Simulation summary

Sn₂BiNbO₆ in R3, +4.5% strain applied along the [112̄0] axis | rev-vdW-DF2 | cell volume per atom: 17.7 Å³/atom
RbOsF6 in R-3m | r2SCAN | cell volume per atom: 16.3 Å³/atom
bcc Mo, +2.4% strain applied along the [001] axis | PET-MAD-S 1.6 (machine-learned potential) | cell volume per atom: 16.0 Å³/atom; vs observed: unstrained Mo (Im-3m): volume 15.59 Å³/atom (diffraction)
MnPd₂PtNi₄ in P4/mmm | r2SCAN | cell volume per atom: 12.8 Å³/atom